Simulation summary

According to r2SCAN meta-GGA, BaCu3Al2 (Cmmm) has a bulk modulus K of 68 GPa. At the r2SCAN meta-GGA level, LiCoSi2O6 (C2/c) shows a bulk modulus K of 152 GPa. At the r²SCAN+rVV10 level, NaSr4B3N6 (Im-3m) shows a bulk modulus K of 82 GPa. At the r²SCAN+rVV10 level, Al2SbAs (P6_3mc) shows a bulk modulus K of 65 GPa. At the r²SCAN+rVV10 level, Mg2SeS3 (P21) shows a bulk modulus K of 65 GPa. At the r2SCAN meta-GGA level, Sr2MgCdAs2Se (P2/m) shows a bulk modulus K of 50 GPa. According to DFT (PBEsol), Ti8MoC6Sb2 (Cm) has a bulk modulus K of 165 GPa. According to r²SCAN+rVV10, Ca2Y2HfSi3O13 (P-1) has a bulk modulus K of 113 GPa. According to r²SCAN+rVV10, NOF (nitrosyl fluoride) (P2_12_12_1) has a bulk modulus K of 11 GPa. According to r²SCAN+U, cubic perovskite strontium manganite has a bulk modulus K of 189 GPa. In the lab, SrMnO3 (4-layer polytype, P63/mmc) shows a bulk modulus of 115.6 GPa (powder, synchrotron XRD in diamond anvil cell). At the r²SCAN+rVV10 level, Ba4Sb3 (barium antimonide) (I-43d) shows a bulk modulus K of 31 GPa. At the r²SCAN+rVV10 level, RhSiTe (Pbca) shows a bulk modulus K of 132 GPa. At the DFT (PBEsol) level, intermetallic ZrTa2 (I4/mmm) shows a bulk modulus K of 146 GPa. According to r²SCAN+rVV10, MgBe3Se4 (magnesium beryllium selenide) (Amm2) has a bulk modulus K of 70 GPa. At the r2SCAN meta-GGA level, Hf3AsN3 (P-31m) shows a bulk modulus K of 149 GPa. According to r²SCAN+rVV10, Ta2WSiTe6 (Pnma) has a bulk modulus K of 41 GPa. According to r2SCAN meta-GGA, La12Cu11Sb16 (lanthanum copper antimonide) (P-4) has a bulk modulus K of 72 GPa. According to r²SCAN+D4, GeS (germanium monosulfide) (Pnma) has a bulk modulus K of 34 GPa. In experiments on GeS (alpha-SnS type, Pnma), the bulk modulus is 40.7 GPa. At the r2SCAN meta-GGA level, K3LiNb4O12 (potassium lithium niobium oxide) (P4mm) shows a bulk modulus K of 129 GPa. According to r2SCAN meta-GGA, Y23HfTaMo3O48 (P1) has a bulk modulus K of 159 GPa. According to r2SCAN meta-GGA, intermetallic Ca2ScRu2 (I4/mmm) has a bulk modulus K of 46 GPa. According to r2SCAN meta-GGA, Ba6PbCo2W3O18 (P-3m1) has a bulk modulus K of 117 GPa. At the r2SCAN meta-GGA level, NbMoC (niobium molybdenum carbide) (P4/nmm) shows a bulk modulus K of 274 GPa. At the r2SCAN meta-GGA level, ScTa2N3 (scandium tantalum nitride) (P6_3/mmc) shows a bulk modulus K of 314 GPa.